Computed values

WReS$_{3}$Se [No. 156]; PBE; magnetization M: 0.09 μ_B/atom
NbO2 [I41/a], -0.75% biaxial strain in the (001) plane; PBEsol; out-of-plane strain normal to (001): 0.624 %
hafnium zirconium nitride (Hf$_{3}$ZrN$_{4}$) [No. 12]; LDA; electronic density of states near the Fermi level (within about 0.2 eV): 0.292 states/eV per atom
intermetallic CdZrNi$_{2}$In [No. 65], +1% strain along the [001] axis, no transverse cell relaxation; PBEsol; electronic density of states near the Fermi level (within about 0.2 eV): 0.616 states/eV per atom
WSeO$_{6}$ [No. 4]; PBEsol; electron band mass: 0.82 m_e
cadmium magnesium sulfide (CdMgS$_{2}$) [No. 156]; MACE-MPA-0+D3(BJ) (machine-learned potential); mean atomic volume: 23.8 Å3/atom
Sn3Ge4Si3 [R3m], +3.6% shear strain between [1-100] and [0001]; PBEsol; average nearest-neighbor distance ⟨d$_{NN}$⟩: 2.497 Å; shortest Si nearest-neighbour distance: 2.383 Å; maximum first-shell bond length around silicon: 2.595 Å
GeSi$_{8}$C [No. 44]; PET-OMAD-S (machine-learned potential) (remark: without LO-TO splitting); highest optical phonon frequency at Γ: 570 1/cm
zirconium aluminum carbide (Zr$_{3}$Al$_{3}$C$_{5}$) [No. 194], uniaxial [1$\bar{1}$00] strain of -0.5%; PBE; lattice parameter a: 3.345 Å; length of lattice vector c: 27.72 Å; D$_{calc}$: 5.113 g cm⁻³; average nearest-neighbor distance ⟨d$_{NN}$⟩: 2.146 Å; shortest C nearest-neighbour distance: 1.933 Å; maximum first-shell bond length around carbon: 2.381 Å [lab value: unstrained Zr3Al3C5 (P63/mmc): a = 3.347, c = 27.642 Å (powder, X-ray diffraction), density 5.02 g/cm³ (ceramic)]
RbBe2BO3F2 [R32]; mBJ; computed energy gap: 9.78 eV [lab value: optical gap 7.75 eV (UV absorption edge)]
C40 VSi2 [P6422], -3% biaxial strain in the (10-10) plane; PBE; mean atomic volume: 12.2 Å3/atom [lab value: unstrained VSi2 (P6422): volume 12.82 Å³/atom (diffraction)]
wurtzite gallium(III) arsenide [No. 186], uniaxial [0001] strain of +0.75%; PW91; frequency of the lowest Γ-point optical mode (negative values denote imaginary frequencies): 57.17 1/cm